Simulation summary

Calculations on Ge₂Ta in I4/mmm, #139 (ε_[100] = +1%, uniaxial) with PET-OMat-S (machine-learned potential) (remark: without LO-TO splitting) yield a maximum zone-center phonon frequency (no LO-TO splitting) of 207 cm^-1. With MACE-MPA-0 (machine-learned potential), we obtain for As₃B₂In₃P₂ in R3m, #160 (remark: without LO-TO splitting) a maximum zone-center phonon frequency (no LO-TO splitting) of 562 cm^-1. With PET-OMat-S (machine-learned potential), we obtain for CoCuSc₂V₂ in P4/mmm, #123 (remark: without LO-TO splitting) a maximum zone-center phonon frequency (no LO-TO splitting) of 239 cm^-1. With GFN1-xTB (tight binding), we obtain for Al₂GaInP₄ in P3m1, #156 (ε_biax = -1.5% in the (0001) plane) (remark: without LO-TO splitting) a maximum zone-center phonon frequency (no LO-TO splitting) of 399 cm^-1. With DFT-r2SCAN, we obtain for ordered GaP₀.₅As₀.₅ in P4̄m2, #115 (ε_biax = +0.5% in the (100) plane) (remark: without LO-TO splitting) a maximum zone-center phonon frequency (no LO-TO splitting) of 364 cm^-1. Calculations on tetragonal rutile O₂Sn (ε_biax = +1.5% in the (001) plane) with rigid-ion Morse (force field) (remark: without LO-TO splitting) yield a maximum zone-center phonon frequency (no LO-TO splitting) of 823 cm^-1. As measured, unstrained O2Sn (P42/mnm) has a highest zone-centre phonon of 781 cm⁻¹ (Raman). Calculations on C₂NbSi in R3m, #160 with DFT-PBEsol (remark: without LO-TO splitting) yield a maximum zone-center phonon frequency (no LO-TO splitting) of 700 cm^-1. With EAM (force field), we obtain for FeNi₃Pd₃Pt in P4̄m2, #115 (remark: without LO-TO splitting) a maximum zone-center phonon frequency (no LO-TO splitting) of 256 cm^-1.